Computed values

## BaSi (Cmcm)
GGA-PBEsol results
density of states within about 0.2 eV of the Fermi energy: 0.362 states/eV per atom

## W2V2CN3 (Cmmm), at the lattice parameters of Ti2V2CN3
HSE results
density of states within about 0.2 eV of the Fermi energy: 0.493 states/eV per atom

## WAl (P63/mmc), at the lattice parameters of TaAl
WC results
density of states within about 0.2 eV of the Fermi energy: 0.647 states/eV per atom
average v_F: 5.791 10⁵ m/s

## δ-AuSn (P63/mmc)
GGA-PBEsol results
density of states within about 0.2 eV of the Fermi energy: 0.321 states/eV per atom
average v_F: 11.43 10⁵ m/s
shear modulus (VRH average): 23.34 GPa
Hill-averaged Young's modulus: 64.47 GPa
C11: 110.8 GPa
C12: 83.17 GPa
expt.: Young's modulus = 87 GPa (nanoindentation)

## Rh2Sn3Pb (Fmm2), 12 GPa
HSE results
density of states within about 0.2 eV of the Fermi energy: 0.284 states/eV per atom

## Rb2WOCl5 (I4mm), uniaxially strained by -0.75% along [001]
BLYP results
density of states within about 0.2 eV of the Fermi energy: 0.452 states/eV per atom

## ScCoC2 (Amm2)
N12-SX results
density of states within about 0.2 eV of the Fermi energy: 0.136 states/eV per atom

## CaAgMgSi2 (I-4m2)
DFT-LDA results
density of states within about 0.2 eV of the Fermi energy: 0.189 states/eV per atom

## PtPd2 (Cmcm)
r²SCAN+rVV10 results
density of states within about 0.2 eV of the Fermi energy: 1.805 states/eV per atom

## ScLaPt2Al2 (P-3m1), 4 GPa
GGA-PBEsol results
density of states within about 0.2 eV of the Fermi energy: 0.622 states/eV per atom

## CsRbAuF6 (Cm)
r²SCAN results
remark: doubtful: the average over energy may be far from the value at the Fermi level itself, and can even change the other way
density of states within about 0.2 eV of the Fermi energy: 0.598 states/eV per atom

## ScYIr4 (F-43m)
r²SCAN results
density of states within about 0.2 eV of the Fermi energy: 0.666 states/eV per atom
direction-averaged Drude plasma frequency: 2.694 eV
ρ_0λ averaged over transport directions: 21.05 10⁻¹⁶ Ω m²